Computed values

Within anisotropic Eliashberg theory in PBEsol, HSZr [#187] is found to have a superconducting transition temperature from anisotropic Eliashberg theory of 32.4 K.

Within DFT-r2SCAN, LaP₂Tc₂ [#139] is found to have a crystal density of 7.38 g/cm³, a signed distance to the hull of all other phases (positive above) of 4 meV/atom, an atomisation energy per atom of 5.67 eV atom⁻¹ and a DOS(EF) of 0.47 per eV per atom.

Within r2SCAN+rVV10, BrMg₂P [#156] is found to have a formation energy per atom of -1.11 eV atom⁻¹.

Cs₂ILaO₆ [#225] was studied in DFT-HSE06, where its computed smallest direct gap equals 4.14 eV, its crystal density equals 6.35 g/cm³ and its signed distance to the hull of all other phases (positive above) equals 45 meV/atom.

Within r2SCAN+rVV10 with independent particles and HSE06's gap, LiPS₄ [#12] (gap: HSE06, wavelength: 589, thickness: 500) is found to have an IPA optical dielectric constant of 4.53.

Within RPBE, IrNiZn₂ [#225] (compare: structure) is found to have a volume calculated with the RPBE functional of 13.48 Å³ per atom and an energy of formation E_f at the RPBE level of -0.195 eV atom⁻¹.

Within r2SCAN+rVV10, AcHMgSn [#156] is found to have a signed distance to the hull of all other phases (positive above) of 22 meV/atom.

caesium silver antimony bromide double perovskite [#225] was studied in DFT-HSE06, where its computed bandgap energy equals 1.48 eV. When it is measured, the band gap is 1.64 eV (double perovskite, indirect).

Within DFT-r2SCAN, matlockite lead fluorochloride is found to have an atomic volume of 20.4 Å³ per atom. In the lab, it shows a volume of 20.40 Å³/atom (diffraction).

As₃CdO₆Rb [#143] was studied in r2SCAN, static, by perturbation theory, where its powder d_eff in the static limit equals 10.34 pm/V and its static second-harmonic d coefficient for like polarizations in the most favorable direction equals 14.90 pm/V.

Within r2SCAN+rVV10, BaTl2Se [P4/mmm] is found to have a computed bandgap energy of 0.00 eV.

Bi₂O₆Zn [#136] was studied in DFT-HSE06, where its computed smallest direct gap equals 0.60 eV. Measurements on Bi2O6Zn (P42/mnm) find an optical gap of 1.53 eV (diffuse reflectance).

Within DFT-HSE06, Br₄Cd₃S₄Sb₂ [#12] is found to have a computed smallest direct gap of 2.27 eV.

Ba3Sc2O5Te [P4/mmm] was studied in DFT-r2SCAN, where its CBM effective mass equals 0.61 m0.

BaIr₂P₂ [#139] (compare: structure) was studied in LDA against the same structure, where its LDA energy relative to the lower-energy structure reported for its trial equals 24 meV/atom.

Pd₂Si₂Tm [#139] was studied in DFT-r2SCAN, where its crystal density equals 8.74 g/cm³, its signed distance to the hull of all other phases (positive above) equals -71 meV/atom and its DOS(EF) equals 0.43 per eV per atom.

Within DFT-PBEsol, GeLiSnSr [#63] is found to have a smallest principal value of the phonon-limited resistivity tensor at 300 K of 17.53 μΩ·cm, a resistivity anisotropy ρ_max/ρ_min of 8.09, a resistivity due to phonon scattering at 77 K, calculated with Ziman's formula of 4.92 μΩ·cm, a temperature coefficient of resistivity (TCR) due to electron-phonon scattering at 300 K of 0.35 % per K, an electron mean free time in the Drude model at 300 K of 8.3 fs and a PBEsol plasma energy of 4.87 eV.

NaNbTe2 [P-6m2] was studied in derived from G0W0 from r2SCAN, where its computed electronic energy gap Eg in the G0W0 approximation equals 0.65 eV.

Within DFT-r2SCAN, Ac₂RuZn [#123] is found to have an atomic volume of 27.5 Å³ per atom.

CaIn₄Ir [#51] was studied in DFT-r2SCAN, where its atomic volume equals 23.2 Å³ per atom.

Within DFT-r2SCAN, Ga₅HfO₁₄Sm₃ [#143] is found to have a B0 of 144 GPa.

Within vdW-DF3-opt2, indium(II) telluride [#194] is found to have a formation energy per atom of -0.28 eV atom⁻¹. When InTe (I4/mcm) is measured, the formation enthalpy is -17.2 kcal/mol, or -0.373 eV/atom (298 K).

GaNbO₆Sr₂ [#225] was studied in DFT-r2SCAN, where its atomic volume equals 12.3 Å³ per atom.

BiAlS3 [Ama2] was studied in r2SCAN+rVV10, averaged at 300 K, where its average hole effective mass equals 1.27 m0.

Cl₄OSi₃ [#11] was studied in the Bethe-Salpeter equation (on r2SCAN's bands), where its BSE binding energy of the lowest singlet exciton equals 0.777 eV, its energy of the first bright exciton relative to the lowest singlet exciton equals 0.000 meV, its total oscillator strength f_tot of the first bright exciton equals 1.06 per nm³, its oscillator strength of the first bright exciton along its strongest polarization direction equals 3.2 per nm³ and its exciton singlet–triplet splitting equals 149.2 meV.

Within DFT-PBE, NPtTi₃ [#140] is found to have a crystal density of 8.49 g/cm³, a signed distance to the hull of all other phases (positive above) of -44 meV/atom, an atomisation energy per atom of 6.56 eV atom⁻¹ and a DOS(EF) of 0.62 per eV per atom.

Br₃LiNa₂ [#164] was studied in DFT-r2SCAN, where its atomic volume equals 24.4 Å³ per atom.

Within DFT-r2SCAN, ClHOZn [#31] is found to have a crystal density of 3.75 g/cm³, a signed distance to the hull of all other phases (positive above) of 47 meV/atom and an atomisation energy per atom of 3.27 eV atom⁻¹.

cubic ZnIn2S4 [Fd-3m] was studied in r2SCAN+rVV10, where its static relative permittivity equals 12.6.

Be₃Pd [#221] was studied in DFT-r2SCAN, where its net spin moment equals 0.00 μB/atom.

AsIrLa₂ [#225] was studied in optB86b-vdW, where its net spin moment equals 0.00 μB/atom.

AsHSi [#156] was studied in r2SCAN+rVV10, where its formation energy per atom equals -0.03 eV atom⁻¹.